DFT results

crystal; space group; system; method; remark; result; experimental value
ordered ScVGe0.5Si0.5; P4mm; neutral vacant Sc site (9-fold site), simulation box of 24 atoms; LDA; doubtful; net spin magnetization integrated over the cell 0.000 μB; -
In2AsSb; I-42d; -; B3LYP; doubtful: the run may have ended in a false, metastable or unconverged electronic or spin state; "calculated largest energy gap near the Fermi level 0.322 eV; calculated energy separation between the highest filled and lowest empty states 0.322 eV"; InAs0.50Sb0.50 (alloy, zinc blende, F-43m): band gap 0.11 eV (film, 5 K, magneto-infrared transmission)
CdZnSeTe; Cc; (010) surface, 8.6 Å film; PBEsol; -; electron affinity 3.9 eV; -
Ag15InSn4; P4/mmm; -; r2SCAN; -; "unit-cell parameter a 4.188 Å; lattice parameter c 21.43 Å"; -
chalcopyrite silver indium telluride; -; substitutional Sc impurity at the Ag site, substituted fraction x = 1/8; HSE06; -; energy of substitution -0.1 eV; -
ZrAuGa; Pnma; (010) slab, 8.0 Å thick layer; WC; doubtful: it includes the strain energy of another functional's geometry; E_surf 2.0 J m-2; -
Zr2TiC3; I4/mmm; V substituting for Ti, 1 in 5; HSE06; -; electronic density of states near the Fermi level (within about 0.4 eV) 0.134 states/eV per atom; -
Ba2Ir3O9; I23; F substituting for O (site 1 of 2), 1 in 18; PBEsol; -; electronic density of states near the Fermi level (within about 0.4 eV) 0.533 states/eV per atom; -
RbAuI4O12; C2; neutral O interstitial, 36-atom cell; HSE06; -; "calculated largest energy gap near the Fermi level 2.882 eV; calculated energy separation between the highest filled and lowest empty states 2.882 eV"; undoped RbAuI4O12 (C2): band gap 2.5 eV
ordered Sn0.5Ge0.5O2; C2/m; -; rigid-ion Morse (force field); -; V/N 13 Å^3/atom; -
ordered ZnSe0.75Te0.25; I-42m; neutral Te self-interstitial, 32-atom supercell, referenced to the pure elements; PET-OMat-S (machine-learned potential); -; E_f 2.6 eV; -
zircon gadolinium vanadate; -; substitutional Si impurity at the O site, substituted fraction x = 1/24; HSE06; doubtful; calculated largest energy gap near the Fermi level 1.401 eV; -
W3MoSe4Te4; P-6m2; neutral Mo-on-W antisite (next to 3 Se and 3 Te), 48-atom cell, from the pure elements; rev-vdW-DF2; doubtful: it includes the strain energy of another functional's geometry; E_f -0.6 eV; -
Ni2CuSn4; R-3m; (0001) slab, 8.6 Å thick layer; HSE06; -; E_vac − E_F 4.2 eV; -
YSc2Rh3; P4/mmm; substitutional Au impurity at the Rh site (13-fold site), substituted fraction x = 1/12; HSE06; -; energy of substitution 1.0 eV; -
hafnium disulfide; R-3m; 2D form, thickness 1 layer; HSE06+D3; -; electron affinity 4.9 eV; -